Computed values

* Cd5BeS3Te3 (Cm), -3.6% biaxial strain in the (001) plane, other dimensions held: DFT-PBEsol theoretical energy band gap 0.83 eV
* Cl2MnO2Sn2 (C2/m), spin spiral with a rotation angle of 120°: B3LYP theoretical energy band gap 3.69 eV
* CrRh6Ru2 (C2/m), (001) biaxial strain, ε = -1.2%: HSEsol theoretical energy band gap 0.00 eV
* Ba3SrTa2O9 (P63/m), at 6 GPa: B3PW91 theoretical energy band gap 6.00 eV
* F6RbRhSr (F-43m): GW (G0W0 from r2SCAN) theoretical energy band gap 6.21 eV
* Al4BaSe4SrTe4 (C222): DFT-HSE06 theoretical energy band gap 2.90 eV
* AgC4CuN6 (Amm2), (001) biaxial strain, ε = +2%: DFT-HSE06 theoretical energy band gap 3.66 eV
* Be4CdS3Te2 (Imm2): DFT-PBEsol theoretical energy band gap 0.73 eV
* HfNbPtS6 (P3m1), -3% biaxial strain in the (0001) plane: vdW-DF-cx theoretical energy band gap 0.00 eV
* CoPbRhTi (R3m): PBEsol+DMFT theoretical energy band gap 0.00 eV
* Al2CuHf2Ni3 (P3m1): DFT-HSE06 theoretical energy band gap 0.00 eV
* GaNi5P (P4/mmm), (100) biaxial strain, ε = -2%: DFT-HSE06 theoretical energy band gap 0.00 eV
* Al2CuNi3 (P3m1), (11-20) biaxial strain, ε = +1.2%: DFT (LDA) theoretical energy band gap 0.00 eV
* As2Ga2NSb (Imm2): DFT-PBEsol theoretical energy band gap 0.00 eV
* gamma-MoC (P-6m2), -1% uniaxial strain along [1-100]: SCAN theoretical energy band gap 0.00 eV; vs measured: unstrained MoC (phase not stated): band gap 0 eV (a metal, no gap)
* C4H10N4O2 (P-1), P = 2 GPa: rVV10 (remark: doubtful: the cell may not be fully relaxed) theoretical energy band gap 4.47 eV
* Fe7Ga (I4/mmm), using the Fe7Sn cell parameters: TASK theoretical energy band gap 0.00 eV
* Al5Ni4Ti (P4/mmm), (001) biaxial strain, ε = -1%: TM theoretical energy band gap 0.00 eV
* S2SnZn (P6_3mc), using the SnZnSe2 cell parameters: GW (G0W0 from r2SCAN) theoretical energy band gap 1.81 eV
* Mg6Pd8BiAs (P2/m): MS-B86bl theoretical energy band gap 0.00 eV
* PSe2Sn (P2_1/m): OFR2 theoretical energy band gap 0.00 eV
* rhodium metal, ε_[110] = -1%, uniaxial: DFT-HSE06 theoretical energy band gap 0.00 eV; vs measured: unstrained Rh (Fm-3m): band gap 0 eV (a metal, no gap)
* AgCNO (P2_1/m): DFT (LDA) theoretical energy band gap 1.71 eV
* Ti2Sn2S5Se3 (P3m1): PBE0-1/3 theoretical energy band gap 1.96 eV
* SrCuS2 (P4/mmm): DFT-r2SCAN theoretical energy band gap 0.00 eV
* O4Rb3Tc (I-42m), ε_[100] = +2%, uniaxial: RS-DDH theoretical energy band gap 3.38 eV
* Mg2Al2O5 (P63/mmc): DFT-HSE06 theoretical energy band gap 5.41 eV
* monoclinic silver(I) carbonate, ε_[001] = +2%, uniaxial: DFT-PBEsol (remark: doubtful: it relaxed to a cell whose proportions differ from the given one's by over 8%) theoretical energy band gap 0.48 eV; vs measured: Ag2CO3 (P21/m): optical gap 2.36 eV (from a Tauc plot for an indirect gap, at an unstated temperature, by diffuse reflectance, on a powder)
* NiPt3Si8 (Pm-3m): HSE03 theoretical energy band gap 0.00 eV
* Cd3HgTe4 (Fmm2), ε_[110] = +1.5%, uniaxial: GW (G0W0 from r2SCAN) theoretical energy band gap 1.09 eV; vs measured: Cd0.75Hg0.25Te (alloy, F-43m): optical gap 1.03 eV (film, electrodeposited, annealed at 300 C, optical absorption)
* CoPt5Si3 (I-4m2): DFT-HSE06 theoretical energy band gap 0.00 eV
* W2TiS5Te (Cm): DFT (LDA) theoretical energy band gap 0.17 eV